| formula | space group | method | remark | formation energy [eV/atom] | measured |
|---|---|---|---|---|---|
| niobium tungsten rhenium telluride Nb2WReTe8 | Pmm2, #25 | r2SCAN | doubtful: it includes the strain energy of another functional's geometry | -0.25 | - |
| Sc-Zr-In compound ScZr2In3 | Cmmm, #65 | r2SCAN | - | -0.46 | - |
| gold silver fluoride AuAgF5 | P-1, #2 | SG4 | doubtful: it includes the strain energy of another functional's geometry | -1.01 | - |
| tantalum tungsten nitride TaWN2 | P-3m1, #164 | revTPSS | - | -0.60 | - |
| Pt2BiSbAs2 | P21, #4 | WC | doubtful: it includes the strain energy of another functional's geometry | -0.42 | - |
| Ge2Bi2Te5 | Cm | HSE06 | - | -0.11 | Ge2Bi2Te5 (P-3m1): formation enthalpy -210 kJ/mol (powder, 298 K, EMF of concentration cells) |
| AgRhGeS4 | Imma, #74 | MACE-MPA-0 (machine-learned potential) | - | -0.34 | - |
| Y2ReRu2 | Immm | r2SCAN+rVV10 | - | -0.24 | - |
| CdAl2O4 | P-42m | HSE06 | doubtful: it includes the strain energy of another functional's geometry | -2.48 | CdAl2O4 (Fd-3m): formation enthalpy -1917 kJ/mol (298 K, Kubaschewski's thermochemical tables) |
| hafnium tungsten oxide HfWO4 | I41md, #109 | TPSS | doubtful: it includes the strain energy of another functional's geometry | -2.55 | - |
| cesium sodium phosphide CsNa2P | Pmmn, #59 | r2SCAN+D3(BJ) | doubtful: it includes the strain energy of another functional's geometry | -0.43 | - |
| La-Ni-Ga compound LaNiGa3 | I4mm, #107 | AM05 | doubtful: it includes the strain energy of another functional's geometry | -0.65 | - |
| PdNi3GeSi3 | R3, #146 | HSE06 | doubtful: it includes the strain energy of another functional's geometry | -0.34 | - |
| iron nickel silicide Fe2Ni9Si | P4/mmm, #123 | PBEsol | - | -0.22 | - |
| titanium mercury bromide Ti2HgBr4 | C2/m, #12 | rSCAN | doubtful: it includes the strain energy of another functional's geometry | -1.20 | - |
| NaHTe | P4/nmm, #129 | r2SCAN+D3(BJ) | - | -0.47 | - |
| MoAg2 | Immm | LDA | doubtful: it includes the strain energy of another functional's geometry | 0.62 | - |
| PbHgSe2 | P3m1 | RPA@r2SCAN | - | -0.38 | - |
| Fe-Pt-Ni compound Fe5Pt4Ni4 | I4/m, #87 | BEEF-vdW | doubtful: it includes the strain energy of another functional's geometry | -0.09 | - |
| niobium tungsten oxide NbWO4 | Cmmm, #65 | HSE06 | doubtful: it includes the strain energy of another functional's geometry | -2.19 | - |
| cadmium lead telluride CdPb4Te5 | I4/mmm, #139 | HSE06 | - | -0.44 | - |
| ordered As2Se0.5S0.5 | P-3m1, #164 | rVV10 | - | -0.04 | - |
| Hf2Co3Ni4 | C2/m | optPBE-vdW | doubtful: it includes the strain energy of another functional's geometry | -0.39 | - |
| C10H6Cl2N2O4 | P-1, #2 | r2SCAN+D3(BJ) | - | -0.32 | - |